| formula | symmetry | case | experiment | method | volume per atom [Å^3/atom] |
|---|---|---|---|---|---|
| Ca2SnTe3 | Immm, No. 71 | uniaxial strain ∥ [010]: -2% | - | r²SCAN | 32 |
| La2C | P-3m1, No. 164 | - | - | GGA-PBEsol | 26 |
| Ag2GaAl2 | P2/m, No. 10 | - | - | r²SCAN | 18 |
| TiSiCSn | R3m, No. 160 | - | - | TM | 17 |
| half-Heusler LuNiSb | F-43m, No. 216 | pressure: 8 GPa | LuNiSb (F-43m) at ambient pressure: volume = 20.04 Å³/atom (diffraction) | GGA-PBEsol | 18 |
| SiO2 | Pnma | - | SiO2 (P3121): volume = 12.58 Å³/atom (diffraction) | r²SCAN | 8 |
| LuTiSi | P4/nmm, No. 129 | - | - | HSE | 20 |
| PtIn2 | Fm-3m | - | volume = 21.37 Å³/atom (diffraction) | r2SCAN+SOC | 22 |
| Ni2Ga2Al | P-3m1, No. 164 | (0001) plane strained biaxially by -1% | - | PET-OMAD-S (machine-learned potential) | 13 |
| Li2TlPO4 | I-42m, No. 121 | - | - | SevenNet-l3i5+D3(BJ) (machine-learned potential) | 13 |
| K2Na2TiTe4 | C222 | - | - | MACE-MPA-0+D3(BJ) (machine-learned potential) | 37 |
| α-RbN3 | - | - | - | r²SCAN | 19 |
| Pd2CuSn4 | R-3m, No. 166 | (10-10) plane strained biaxially by -0.8% | - | r²SCAN | 21 |
| CaMgAsCl | R-3m, No. 166 | - | - | HSE06+D3(BJ) | 23 |
| MgZn2O3 | P3m1, No. 156 | - | - | BEEF-vdW | 12 |
| Nb3Au2 | I4/mmm, No. 139 | (001) plane strained biaxially by +2.4% | unstrained Nb3Au2 (I4/mmm): volume = 17.34 Å³/atom (diffraction) | DFT-LDA | 18 |
| β-cristobalite-type GeO2 | I-42d, No. 122 | (001) plane strained biaxially by +3% | unstrained GeO2 (P42/mnm): volume = 9.26 Å³/atom (diffraction) | GGA-PBEsol | 17 |
| SrCuH3 | Cmc21, No. 36 | pressure: 10 GPa | - | mBEEF | 11 |
| tetragonal SiS2 | - | - | volume = 21.34 Å³/atom (diffraction) | GGA-PBEsol | 22 |
| NbPt2Ni | C2/m, No. 12 | - | - | r²SCAN | 15 |
| CsKAg2O4 | C2, No. 5 | - | - | TM | 22 |
| Mg2ZnO3 | Immm, No. 71 | - | - | OFR2 | 9 |
| HfRuNiSi2 | I-4m2 | - | - | r²SCAN | 14 |
| Ba2InAuAs2 | P-6m2, No. 187 | - | - | HSE | 30 |